Task: estimate the HSE result for monoclinic CsCuF$_{5}$ in #12 (at the lattice parameters of CsAgF$_{5}$) (remark: without LO-TO splitting).
Answer: highest-frequency Γ mode without LO–TO splitting 682 cm⁻¹

Task: estimate the HSE result for triclinic CuAgZnSiSTe$_{3}$ in #1 ((001)-plane biaxial strain: -1.6%) (remark: without LO-TO splitting).
Answer: highest-frequency Γ mode without LO–TO splitting 451 cm⁻¹

Q: What does r²SCAN give for Ag2O3 in Fdd2 (-1% biaxial strain in the (100) plane) (remark: without LO-TO splitting)?
A: The highest-frequency Γ mode without LO–TO splitting is 588 cm⁻¹.

Task: estimate the PET-MAD-S 1.6 (machine-learned potential) result for tetragonal Ti$_{5}$MoSi$_{2}$ in #115 (remark: without LO-TO splitting).
Answer: highest-frequency Γ mode without LO–TO splitting 317 cm⁻¹

Q: What does PET-OMat-S (machine-learned potential) give for B2 Ru2 Tb1 in No. 139 (uniaxial strain ∥ [110]: -1.5%, transverse dimensions constant) (remark: without LO-TO splitting)?
A: The highest-frequency Γ mode without LO–TO splitting is 578 cm⁻¹.

Task: estimate the r²SCAN result for trigonal Pb$_{2}$GeSn in #156 ((0001)-plane biaxial strain: -0.8%) (remark: without LO-TO splitting).
Answer: highest-frequency Γ mode without LO–TO splitting 179 cm⁻¹

When SrO (Fm-3m) is measured, the highest zone-centre phonon is 227 cm⁻¹ (infrared dielectric response).
Task: estimate the GGA-PBEsol result for SrO in P63/mmc (remark: without LO-TO splitting).
Answer: highest-frequency Γ mode without LO–TO splitting 317 cm⁻¹

Q: What does HSE12s give for trigonal Pt$_{3}$Ag$_{2}$Cu in #164 (remark: without LO-TO splitting)?
A: The highest-frequency Γ mode without LO–TO splitting is 225 cm⁻¹.

Q: What does BEEF-vdW give for Ti2Ir in I4/mmm (remark: without LO-TO splitting)?
A: The highest-frequency Γ mode without LO–TO splitting is 349 cm⁻¹.

As measured, ScVO4 (I41/a) has a highest zone-centre phonon of 826.1 cm⁻¹ (powder, Raman).
Task: estimate the r²SCAN result for monoclinic ScVO$_{4}$ (scandium orthovanadate) in #13 (remark: without LO-TO splitting).
Answer: highest-frequency Γ mode without LO–TO splitting 864 cm⁻¹

Task: estimate the rVV10 result for orthorhombic AuNCO in #63 (at the lattice parameters of AgNCO) (remark: without LO-TO splitting).
Answer: highest-frequency Γ mode without LO–TO splitting 2123 cm⁻¹

Q: What does r²SCAN give for AgTlSSe in I212121 (remark: without LO-TO splitting)?
A: The highest-frequency Γ mode without LO–TO splitting is 259 cm⁻¹.

Q: What does r²SCAN give for PtPd2 in P-3m1 (+2% biaxial strain in the (0001) plane) (remark: without LO-TO splitting)?
A: The highest-frequency Γ mode without LO–TO splitting is 199 cm⁻¹.

Q: What does HSE give for tetragonal iron hemiboride in #140 (under 4 GPa pressure) (remark: without LO-TO splitting)?
A: The highest-frequency Γ mode without LO–TO splitting is 576 cm⁻¹.

Q: What does r²SCAN give for trigonal Ca$_{3}$N$_{2}$ (tricalcium dinitride) in #164 (remark: without LO-TO splitting)?
A: The highest-frequency Γ mode without LO–TO splitting is 418 cm⁻¹.

Q: What does r²SCAN give for HgPb2Br4 in C2/m (remark: without LO-TO splitting)?
A: The highest-frequency Γ mode without LO–TO splitting is 127 cm⁻¹.